{"formula": "enargite-type copper thiophosphate", "case": "substitutional Cr impurity at the Cu site (CrCu) (site 1 of 2), 8.33% Cr substitution", "xc": "DD-r²SCANH", "calculated largest energy gap near the Fermi level [eV]": 1.751, "calculated HOMO-LUMO gap [eV]": 1.751, "total spin magnetic moment of the cell [μB]": 5, "largest on-site spin moment [μB]": 3.981}
{"formula": "AlGa2BN4", "sg": "P-42m, tetragonal", "case": "neutral missing N atom (VN), calculated in a cell of 32 atoms", "xc": "hybrid DFT (HSE06)", "calculated largest energy gap near the Fermi level [eV]": 2.792, "calculated HOMO-LUMO gap [eV]": 1.053, "total spin magnetic moment of the cell [μB]": 1, "largest on-site spin moment [μB]": 0.159}
{"formula": "Zn8S7Se", "sg": "P-4m2, tetragonal", "case": "substitutional Hg impurity at the Zn site (HgZn) (site 3 of 4), 12.5% Hg substitution", "xc": "DFT (r2SCAN)", "calculated largest energy gap near the Fermi level [eV]": 1.680, "calculated HOMO-LUMO gap [eV]": 1.680}
{"formula": "Ga2In2S3Te3", "case": "nanosheet", "xc": "hybrid DFT (HSE06)", "calculated largest energy gap near the Fermi level [eV]": 0.811, "calculated HOMO-LUMO gap [eV]": 0.811}
{"formula": "CaC4O4", "sg": "I41/amd", "case": "neutral C vacancy (2-fold site), 36-atom cell", "xc": "hybrid DFT (HSE06)", "calculated largest energy gap near the Fermi level [eV]": 3.160, "calculated HOMO-LUMO gap [eV]": 3.160, "total spin magnetic moment of the cell [μB]": 2, "largest on-site spin moment [μB]": 0.700}
{"formula": "hafnium silicate (HfSiO4)", "sg": "I4_1/amd, tetragonal", "case": "substitutional Re impurity at the Si site (ReSi), 25% Re substitution", "xc": "MS0", "calculated largest energy gap near the Fermi level [eV]": 1.435, "calculated HOMO-LUMO gap [eV]": 0.743, "experiment": "undoped HfSiO4 (amorphous): band gap 6.0 eV"}
{"formula": "Li3BrI2", "sg": "Imm2, orthorhombic", "case": "substitutional Te impurity at the I site (TeI), on 1 of 18 sublattice sites", "xc": "r²SCANh", "calculated largest energy gap near the Fermi level [eV]": 3.155, "calculated HOMO-LUMO gap [eV]": 1.530, "total spin magnetic moment of the cell [μB]": 1, "largest on-site spin moment [μB]": 0.559}
{"formula": "sodium yttrium oxide (NaYO2)", "sg": "C2/c, monoclinic", "case": "neutral Li at an interstitial site (Li(i)), calculated in a cell of 32 atoms", "xc": "hybrid DFT (HSE06)", "calculated largest energy gap near the Fermi level [eV]": 5.808, "calculated HOMO-LUMO gap [eV]": 0.000}
{"formula": "Al2Te2ClBr", "sg": "Cm", "case": "neutral Al vacancy (next to 1 Br), 36-atom cell", "xc": "HSE06+D3(BJ)", "calculated largest energy gap near the Fermi level [eV]": 1.956, "calculated HOMO-LUMO gap [eV]": 0.000}
{"formula": "stannite copper cadmium germanium selenide", "sg": "I-42m, tetragonal", "xc": "r²SCAN0", "calculated largest energy gap near the Fermi level [eV]": 1.870, "calculated HOMO-LUMO gap [eV]": 1.870, "experiment": "band gap 1.29 eV (stannite, 300 K, indirect)"}
{"formula": "TiHf4SSe9", "case": "neutral missing Hf atom (VHf) (site 1 of 4) in a sheet, calculated in a cell of 30 atoms", "xc": "HISS", "remark": "doubtful: the moment doesn't fit the electron count, so bands are partly filled on this k-mesh", "calculated largest energy gap near the Fermi level [eV]": 0.830, "calculated HOMO-LUMO gap [eV]": 0.000, "total spin magnetic moment of the cell [μB]": 1, "largest on-site spin moment [μB]": 0.586}
{"formula": "Sr3GeO5", "sg": "I4/mcm, tetragonal", "case": "substitutional Sn impurity at the Ge site (SnGe), on 1 of 4 sublattice sites", "xc": "DD-PBE0", "calculated largest energy gap near the Fermi level [eV]": 4.733, "calculated HOMO-LUMO gap [eV]": 4.733}
{"formula": "AlIn3O6", "sg": "P-6m2, hexagonal", "xc": "hybrid DFT (HSE06)", "calculated largest energy gap near the Fermi level [eV]": 2.755, "calculated HOMO-LUMO gap [eV]": 2.755}
{"formula": "SnGe4Se3Te2", "sg": "Cm, monoclinic", "xc": "DFT (r2SCAN)", "calculated largest energy gap near the Fermi level [eV]": 0.491, "calculated HOMO-LUMO gap [eV]": 0.491}
{"formula": "scrutinyite (lead dioxide)", "case": "substitutional Sc impurity at the Pb site (ScPb), on 1 of 8 sublattice sites", "xc": "hybrid DFT (HSE06)", "calculated largest energy gap near the Fermi level [eV]": 1.004, "calculated HOMO-LUMO gap [eV]": 1.004, "total spin magnetic moment of the cell [μB]": 1, "largest on-site spin moment [μB]": 0.446, "experiment": "undoped PbO2 (β, P42/mnm): optical gap 1.7 eV"}
{"formula": "IGZO (InGaZnO4)", "sg": "R3m, rhombohedral", "case": "substitutional Mn impurity at the In site (MnIn), on 1 of 7 sublattice sites", "xc": "DFT-PBEsol", "calculated largest energy gap near the Fermi level [eV]": 1.285, "calculated HOMO-LUMO gap [eV]": 0.000, "experiment": "undoped InGaZnO4 (R-3m): band gap 3.27 eV (powder, optical gap)"}
{"formula": "RaSb2O6", "sg": "P-31m", "xc": "DD-PBE0", "calculated largest energy gap near the Fermi level [eV]": 5.931, "calculated HOMO-LUMO gap [eV]": 5.931}
{"formula": "CrCsTe2", "sg": "R-3m, rhombohedral", "case": "neutral Te-on-Cr antisite defect (TeCr), calculated in a cell of 28 atoms", "xc": "DFT-PBEsol", "calculated largest energy gap near the Fermi level [eV]": 0.556, "calculated HOMO-LUMO gap [eV]": 0.000}
{"formula": "Sn4S3Se4Te", "sg": "Pm, monoclinic", "case": "neutral missing S atom (VS) (site 3 of 3), calculated in a cell of 24 atoms", "xc": "HSE06+D3(BJ)", "calculated largest energy gap near the Fermi level [eV]": 0.383, "calculated HOMO-LUMO gap [eV]": 0.383}
{"formula": "Ge5S2Se2Te", "sg": "R3m, rhombohedral", "xc": "DFT (r2SCAN)", "calculated largest energy gap near the Fermi level [eV]": 0.337, "calculated HOMO-LUMO gap [eV]": 0.337}
{"formula": "CdK2Cl4", "sg": "C2/m, monoclinic", "case": "substitutional Se impurity at the Cl site (SeCl) (next to 2 Cd), on 1 of 16 sublattice sites", "xc": "DFT (LDA)", "calculated largest energy gap near the Fermi level [eV]": 2.365, "calculated HOMO-LUMO gap [eV]": 0.325}
{"formula": "GdCuOSe", "sg": "P4/nmm", "case": "Sb substituting for Se, 1 in 8", "xc": "hybrid DFT (HSE06)", "calculated largest energy gap near the Fermi level [eV]": 1.589, "calculated HOMO-LUMO gap [eV]": 0.000, "largest on-site spin moment [μB]": 6.848}
{"formula": "Cu2Ga2Se3Te", "sg": "C2", "case": "Al substituting for Ga, 1 in 8", "xc": "DFT-PBEsol", "calculated largest energy gap near the Fermi level [eV]": 0.217, "calculated HOMO-LUMO gap [eV]": 0.217}
{"formula": "CdZn2STe2", "sg": "I-4m2", "xc": "GW (G0W0@r²SCAN)", "calculated largest energy gap near the Fermi level [eV]": 1.686, "calculated HOMO-LUMO gap [eV]": 1.686}
{"formula": "Ge3Si5", "sg": "I-42m", "case": "Ga substituting for Ge (site 1 of 2), 1 in 12", "xc": "hybrid DFT (HSE06)", "calculated largest energy gap near the Fermi level [eV]": 0.873, "calculated HOMO-LUMO gap [eV]": 0.000}
{"formula": "UBaSi2O8", "sg": "Cmcm, orthorhombic", "case": "substitutional In impurity at the Si site (InSi), on 1 of 4 sublattice sites", "xc": "DSH", "calculated largest energy gap near the Fermi level [eV]": 3.091, "calculated HOMO-LUMO gap [eV]": 2.737, "total spin magnetic moment of the cell [μB]": 1, "largest on-site spin moment [μB]": 0.383}
{"formula": "Zr3GeO8", "sg": "I-42m, tetragonal", "case": "substitutional Au impurity at the Zr site (AuZr) (8-fold site), on 1 of 6 sublattice sites", "xc": "DFT (r2SCAN)", "calculated largest energy gap near the Fermi level [eV]": 2.992, "calculated HOMO-LUMO gap [eV]": 0.355}
{"formula": "VNbO5", "sg": "Pnma, orthorhombic", "xc": "GW (G0W0@r²SCAN)", "calculated largest energy gap near the Fermi level [eV]": 3.458, "calculated HOMO-LUMO gap [eV]": 3.458}
{"formula": "H6AlO4I", "sg": "C2/c", "case": "Sn substituting for Al, 1 in 4", "xc": "hybrid DFT (HSE06)", "calculated largest energy gap near the Fermi level [eV]": 1.802, "calculated HOMO-LUMO gap [eV]": 1.421, "total spin magnetic moment of the cell [μB]": 1, "largest on-site spin moment [μB]": 0.249}
{"formula": "Rb4KI5", "sg": "Immm", "case": "neutral H interstitial, 30-atom cell", "xc": "DFT-PBEsol", "calculated largest energy gap near the Fermi level [eV]": 1.444, "calculated HOMO-LUMO gap [eV]": 1.444}
{"formula": "Al3GaSb4", "sg": "Amm2, orthorhombic", "case": "neutral missing Sb atom (VSb) (next to 2 Al and 2 Ga), calculated in a cell of 32 atoms", "xc": "hybrid DFT (HSE06)", "calculated largest energy gap near the Fermi level [eV]": 0.425, "calculated HOMO-LUMO gap [eV]": 0.000}
{"formula": "In2TlCsI4", "sg": "P2/m, monoclinic", "case": "neutral missing In atom (VIn) (site 1 of 2), calculated in a cell of 32 atoms", "xc": "hybrid DFT (HSE06)", "remark": "doubtful: a hybrid seldom loses a moment, so this one has probably kept a false state from its start", "calculated largest energy gap near the Fermi level [eV]": 2.429, "calculated HOMO-LUMO gap [eV]": 0.000, "total spin magnetic moment of the cell [μB]": 0.000, "largest on-site spin moment [μB]": 0.000}